Computed values

At the DFT-HSE06 level, Na$_3$AgSe$_2$ [P-4m2] shows a volume of 24.6 Å³/atom.
At the r2SCAN+rVV10 level, MgGa$_2$ZrN$_4$ [R3m] shows a bulk modulus of 187 GPa.
According to DFT-r2SCAN, ScNbB$_4$ [Immm] has a volume of 9.5 Å³/atom.
According to DFT-r2SCAN, LaCeTaO$_6$ [P321] has a formation energy of -3.49 eV/atom.
According to PBEsol, at 300 K with vibrations, Y$_2$Au$_2$Pb [P4$_2$/mnm] has a volume at 300 K with vibrations by PBEsol of 23.47 Å³ per atom.
At the r2SCAN+rVV10 level, RhSi$_3$SbAs$_2$ [Cm] shows a static dielectric constant of 21.3.
According to DFT-r2SCAN, KBaNbO$_4$ [I4mm] has a formation energy of -2.88 eV/atom.
According to r2SCAN, of the electrons alone, hexagonal BN has a birefringence of 0.466 and a refractive index of 1.969. As measured, it has a size of the birefringence of 0.9 (hexagonal layered (hBN), single crystal, at 250 nm, optically negative, imaging spectroscopic ellipsometry) and a refractive index of 1.952 (3-coordinated, at 589 nm, mean over crystal directions).
According to r2SCAN+rVV10, SiP3OF2 [P1] has a volume of 19.4 Å³/atom.
According to DFT-r2SCAN, TiTa$_2$S$_6$ [P-31m] has a formation energy of -1.30 eV/atom.
According to r2SCAN+rVV10, SnSb2Te [R3m] has a mean absorption of a small sphere in water from 400 to 700 nm of 8.1 μm² per μm³.
According to DFT-HSE06, NaLaSiO$_4$ [Pnma] has a calculated least direct gap of 5.81 eV.
At the DFT-r2SCAN level, Ba$_2$RhH$_6$ [Fm-3m] shows a resistivity at 300 K of 19.6 μΩ cm.
According to PBEsol, quasi-harmonic to first order, La$_4$Pb$_3$ [I-43d] has a mean linear thermal expansion at 300 K by PBEsol of 10.7 10⁻⁶/K, a mean linear thermal expansion from 300 to 1000 K by PBEsol of 10.6 10⁻⁶/K, a mean Grüneisen parameter at 300 K by PBEsol of 1.24 and a thermal pressure coefficient at 300 K by PBEsol of 1.55 MPa/K.
At the r2SCAN+rVV10 level, PbGe$_2$S$_3$ [P2$_1$/c] shows a magnetic moment of 0.00 μB/atom.
At the DFT-r2SCAN level, La$_2$RhGe$_3$ [P-6m2] shows a density of 7.13 g/cm³, an energy above competing phases of 130 meV/atom, a cohesive energy of 5.00 eV/atom and a states at Fermi level of 0.74 per eV per atom.
According to r2SCAN+D4, Hg$_2$SO$_4$ [P2/c] has a density-of-states mass of the electrons of 0.45 mₑ, an electrons' least distance to the next band, among the states near their edge of 1.21 eV, an electron mass in the lightest direction of 0.23 mₑ, an electron mass in the heaviest direction of 0.68 mₑ, an electrons' distance to the next band at their edge of 1.39 eV and a density-of-states mass of the holes of 0.63 mₑ.
At the DFT-r2SCAN level, NbPt$_2$ [Immm] shows a spin polarisation of the current, negative for the minority spin of 0.0 %, a lowest plasma frequency of any direction of 3.78 eV, a highest plasma frequency of any direction of 8.42 eV, a resistivity times mean free path of 8.7 10⁻¹⁶ Ω m², a resistivity times mean free path, along the best axis of 5.0 10⁻¹⁶ Ω m² and a resistivity times mean free path, along the worst axis of 23.8 10⁻¹⁶ Ω m².
According to DFT-r2SCAN, La$_2$Cd$_3$Sn$_3$O$_{12}$ [P-1] has a magnetic moment of 0.00 μB/atom.
According to DFT-r2SCAN, hexagonal Pd2Ge [P-62m] has a resistivity at 300 K of 16.6 μΩ cm.
At the DFT-r2SCAN level, Ge$_3$(BO$_3$)N$_3$ [P6$_3$/m] shows a density of 4.29 g/cm³ and a cohesive energy of 5.16 eV/atom.
According to DFT-r2SCAN, MgPt [P4/mmm] has a density of 11.79 g/cm³, a cohesive energy of 4.61 eV/atom and a states at Fermi level of 0.20 per eV per atom.
According to DFT-r2SCAN, TcFeOsGe [F-43m] has a density of 12.89 g/cm³, a cohesive energy of 5.73 eV/atom and a states at Fermi level of 0.522 per eV per atom.
At the r2SCAN+rVV10 level, hexagonal LiBH$_4$ shows a density of 0.69 g/cm³ and a cohesive energy of 3.21 eV/atom. As measured, LiBH4 (phase not stated) has a density of 0.66 g/cm³ (298 K, orthorhombic).